DFT results

HSE06 predicts that In5GaP6 (P31m) has a theoretical energy gap of 1.5 eV.

optB88-vdW gives 2H-tin disulfide (P-3m1) a volume of 24 Å³/atom.

PET-OMat-S (machine-learned potential) predicts that Ti2NiAl3 (R-3m) has a lowest optical phonon frequency at Γ (imaginary shown as negative) of 109.0 cm-1.

GAM predicts that Ti2Ag (I4/mmm) (-2% uniaxial deformation along [100]) has a volume of 18 Å³/atom.

rMS-RPBEl predicts that D03 Fe3Ga (under 6 GPa pressure) has a density of states within about 0.2 eV of the Fermi energy of 1.012 states/eV per atom, an average Fermi velocity of 2.640 10⁵ m/s, a spin polarization near the Fermi level of -54.12 % and a maximum local spin moment of 2.367 Bohr magnetons. Experimentally, Fe3Ga (Fm-3m) at ambient pressure has an ordered moment of 2.5 μB (for Fe).

r2SCAN predicts that ZrRuAl2 (F-43m) has a directional harmonic mean hole mass ⟨1/mh*⟩⁻¹ of 0.451 m₀, an arithmetic mean of the Voigt and Reuss shear moduli of 47.39 GPa, a Hill Young's modulus EH of 129.4 GPa, a C11 of 179.9 GPa and a C12 of 149.9 GPa.

vdW-DF-C09 predicts that W2MoRu (Fm-3m) has a volume of 15 Å³/atom.

SCAN gives KPN2 (Fd-3m) (remark: doubtful: it includes the strain energy of another functional's geometry) a formation enthalpy of -0.7 eV per atom.

PBEsol predicts that Na2Cu2ZrS4 (C2/m) has a lowest optical phonon frequency at Γ (imaginary shown as negative) of 74.65 cm-1.

r2SCAN predicts that Sc2Se3 (scandium(III) selenide) (R-3) has a lowest optical phonon frequency at Γ (imaginary shown as negative) of 97.65 cm-1, an average lattice thermal conductivity at 300 K of 4.271 W/(m K), a κL perpendicular to c at 300 K of 4.731 W/(m K), a κL,c(300 K) of 3.351 W/(m K) and an isotropic average of the lattice thermal conductivity tensor at 300 K in the absence of isotopic disorder of 4.330 W/(m K).

r2SCAN gives CuAl7 (Pmmm) (at the lattice parameters of AgAl7) a density of states within about 0.2 eV of the Fermi energy of 0.368 states/eV per atom.

PBEsol+D3(BJ) predicts that Rb2SCl6 (Fm-3m) (-0.5% uniaxial deformation along [111]) has a strain-induced change in total energy of 0.066 meV/atom and an axial stress under uniaxial loading (tensile positive) of -0.175 GPa.

r2SCAN predicts that TiTaAl2 (Cmmm) has a formation enthalpy of -0.4 eV per atom.

HSE06+D3(BJ) gives CuC2P3 (Cmcm) (remark: doubtful: it relaxed to a cell whose proportions differ from the given one's by over 8%; without LO-TO splitting) an ω_max(Γ) of 1319 cm-1.

r2SCAN gives SrMgSi (Pnma) a bulk elastic modulus of 46 GPa.

PET-OMat-S (machine-learned potential) predicts that BeZnPb2Sb3P (P1) has a formation enthalpy of 0.1 eV per atom.